According to DFT (r2SCAN), argutite (germanium dioxide) has a heat of formation of -1.82 eV atom⁻¹. When it is measured, the formation enthalpy is -580 kJ/mol (tetragonal, 298 K).
At the DFT (r2SCAN) level, tungsten molybdenum nitride (WMoN2) in Cc, no. 9 (+0.5% biaxial strain in the (010) plane) shows a calculated E_gap of 0.00 eV.
According to PW91, intermetallic WMoCuAl5 in P4/mmm, no. 123 (+1.6% biaxial strain in the (001) plane) (remark: doubtful) has a mean density of states in a window of roughly ±0.2 eV centred on EF of 0.138 states/eV per atom.
According to DFT-PBEsol, calcium fluoride (CaF2) in Pnnm, no. 58 (remark: without LO-TO splitting) has a highest phonon wavenumber at q = 0 (without LO–TO splitting) of 427 1/cm. Experiment gives CaF2 (fluorite, Fm-3m) a highest zone-centre phonon of 323 cm⁻¹ (single crystal, 300 K, Raman spectroscopy).
According to PET-MAD-S 1.6 (machine-learned potential), ScGaN2 in R-3m has a heat of formation of -1.20 eV atom⁻¹.
At the rev-vdW-DF2 level, tausonite (strontium titanate) (+1.5% uniaxial strain along [111]) shows a calculated Eg (direct) of 2.103 eV. Experimentally, unstrained SrTiO3 (cubic perovskite, Pm-3m) has a smallest direct gap of 3.75 eV.
At the DFT-PBEsol level, barium zirconium titanium oxide (Ba3ZrTi2O9) in P4mm, no. 99 (-1.2% biaxial strain in the (001) plane) shows a strain perpendicular to the (001) plane of 1.676 %.
At the DFT-PBE level, RbO3Br in R3m, no. 160 (on the lattice of CsO3Br) (remark: without LO-TO splitting) shows a highest phonon wavenumber at q = 0 (without LO–TO splitting) of 758 1/cm.
At the PET-OMAD-S (machine-learned potential) level, SnWO5 in I4mm (at 6 GPa) shows an average volume per atom of 17.5 Å³ per atom.
According to DFT-PBE, BaSrIrO4 in I4mm (-4.5% uniaxial strain along [100], other dimensions held) has a calculated E_gap of 0.00 eV.
At the PET-OMat-S (machine-learned potential) level, D022 niobium trialuminide in I4/mmm, no. 139 (+0.75% shear strain between [110] and [001]) shows a lowest optical phonon frequency at Γ (imaginary shown as negative) of 175.4 1/cm.
At the DFT (LDA) level, brucite MgH2O2 in P-3m1 shows an average electron effective mass of 0.43 m₀.
At the HSE06@PBE level, Al4Se3S in P3m1, no. 156 (-0.8% biaxial strain in the (0001) plane) shows a calculated Eg (direct) of 3.135 eV.
At the PET-MAD-S 1.6 (machine-learned potential) level, Mg5S3Se2 in R3m, no. 160 shows a heat of formation of -1.58 eV atom⁻¹.
According to MS2, a sheet of SnO (+3% uniaxial strain along a shortest lattice vector, other dimensions held) has an electron affinity χ of 2.51 eV.
According to DFT (r2SCAN), Hf2SnGeO8 in Cmmm, no. 65 (+1.5% biaxial strain in the (010) plane) has a reciprocal of the direction-averaged inverse hole effective mass of 1.755 m₀.
According to PBE+U, KCrGe3O8 in P-1, no. 2 has a net spin moment of 0.23 μB/atom.
According to DFT (r2SCAN), intermetallic LiRhAl2 in Fm-3m, no. 225 has a heat of formation of -0.75 eV atom⁻¹.
At the rigid-ion Morse (force field) level, calcium zinc oxide (CaZn5O6) in P31m, no. 157 shows an average volume per atom of 12.5 Å³ per atom.
According to vdW-DF2, strontium zirconate (SrZrO3) in Cm, no. 8 (remark: doubtful) has a reciprocal of the direction-averaged inverse hole effective mass of 7.779 m₀.
According to DFT-PBEsol, ytterbium silicide (YbSi) in Cmcm, no. 63 (remark: 4f levels left out) has a calculated E_gap of 0.00 eV.
According to MACE-MPA-0 (machine-learned potential), Zn2SeTe in R-3m, no. 166 has an elastic stiffness coefficient c44 of 29.09 GPa.
At the PBEsol+D3(BJ) level, In2Al2PSbAs2 in C2, no. 5 shows a calculated E_gap of 0.48 eV.
At the DFT (r2SCAN) level, zinc-blende vanadium nitride shows an average volume per atom of 10.7 Å³ per atom. Measurements on VN (Fm-3m) find a volume of 8.77 Å³/atom (diffraction).